At the DFT-PBEsol level, a neutral magnesium-site vacancy in MgY$_{2}$ZrO$_{6}$ in P2$_{1}$/c, monoclinic (40 atoms per supercell) shows a net spin moment of the cell of 1.997 μB and a largest spin moment on one atom of 0.249 μB.
According to PET-OMat-S (machine-learned potential), monoclinic Zn₄TeSSe₂ in No. 6 has a formation energy of -0.64 eV per atom.
At the DFT (r2SCAN) level, a SrSc$_{2}$In$_{3}$(101) slab in P4/mmm, tetragonal (film 10.4 angstroms in thickness) shows a surface energy of 0.97 J/m².
According to hybrid DFT (HSE06), the (010) surface of InGaS2Se in Cm (3.8 Å film) has a mean distance to the nearest neighbour of 2.264 Å, a distance between the film's outermost nuclei of 2.788 Å and a shortest distance between two atoms of 2.190 Å.
According to DFT (r2SCAN), CuZn$_{8}$ in I4/mmm, tetragonal has a lattice constant a of 8.064 Å and a lattice constant c of 3.808 Å.
According to r2SCAN+D3(BJ), TiRuIr$_{2}$O$_{8}$ in Imm2, orthorhombic has a volume of 10.5 Å³ per atom.
According to DFT-PBEsol, Mn$_{3}$Fe$_{5}$ in Pmm2, orthorhombic (remark: doubtful) has a bulk modulus of 289 GPa.
According to r2SCAN+D3(BJ), Po$_{2}$Bi$_{2}$Se in R$\bar{3}$m, rhombohedral has a lattice constant a of 4.370 Å and a lattice constant c of 31.09 Å.
At the hybrid DFT (HSE06) level, Cu2CdSnSTe3 in Cm shows a computed gap between filled and empty levels of 0.769 eV.
According to HSEsol, a neutral vanadium-site vacancy in MgVRu$_{2}$ in P4/mmm, tetragonal (32 atoms per supercell) has a density of states within about 0.4 eV of the Fermi level of 0.598 states/eV per atom.
At the r2SCAN+SOC level, gallium replacing aluminum (site 1 of 5) in InAl$_{5}$P$_{4}$Sb$_{2}$ in P3m1, trigonal (substitution level 1/15) shows a density of states within about 0.4 eV of the Fermi level of 0.098 states/eV per atom.
At the HLE17 level, cobalt replacing copper in wurtzite-stannite CZGeS in Pmn2$_{1}$, orthorhombic (12.5% Co-doped) shows a net spin moment of the cell of 2.002 μB and a largest spin moment on one atom of 1.888 μB.
Experimentally, Cd2ZnSe3 (alloy, P63mc) has a band gap of 1.99 eV (295 K, photoluminescence). At the hybrid DFT (HSE06) level, Cd$_{2}$ZnSe$_{3}$ in Imm2, orthorhombic shows a computed widest gap near the Fermi level of 1.673 eV and a computed gap between filled and empty levels of 1.673 eV.
At the DFT (r2SCAN) level, Nb$_{4}$Mo$_{3}$Fe in Pmmm, orthorhombic shows a density of states within about 0.4 eV of the Fermi level of 0.707 states/eV per atom, a spin polarisation near the Fermi level of 10.01 % and a largest spin moment on one atom of 1.870 μB.
According to DFT-PBEsol, tellurium replacing arsenic (site 1 of 2) in Nb$_{4}$AsP$_{3}$ in Cm, monoclinic (substitution level 1/4) has a substitution energy of 1.32 eV.
At the r2SCAN+rVV10 level, Ba2LaAu in P4mm shows a formation energy of -0.35 eV per atom.